We ran DFT (PBEsol) on CsPbCO3F [P-6m2] (+0.5% biaxial strain in the (0001) plane) and found that its average volume per atom is 18 Å³ per atom. As measured, unstrained CsPbCO3F (P-6m2) has a volume of 18.35 Å³/atom (293 K, diffraction).

When InCuAuPd [Pmmm] is calculated with r2SCAN meta-GGA, the average volume per atom is 16 Å³ per atom.